Cs2GeCl5I [#107] by PBEsol (remark: doubtful) -> average high-frequency dielectric constant 3.440, static refractive index n(0) averaged over directions 1.855
BSeF [P3m1] by SOGGA -> average high-frequency dielectric constant 4.812, static refractive index n(0) averaged over directions 2.194, extraordinary minus ordinary refractive index -0.773
Al5PAs3Sb [#44] by PBEsol (remark: doubtful) -> average high-frequency dielectric constant 9.873, Tr(κL)/3 at 300 K 27.60 W/m-K, average lattice thermal conductivity of the isotopically pure crystal at 300 K 27.80 W/m-K, static refractive index n(0) averaged over directions 3.142
magnesium tungstate [#88] by LDA -> average high-frequency dielectric constant 4.523, static refractive index n(0) averaged over directions 2.127, extraordinary minus ordinary refractive index 0.035 [experimental value: MgWO4 (P2/c): refractive index 2.167 (at 1064 nm, greatest principal value, prisms)]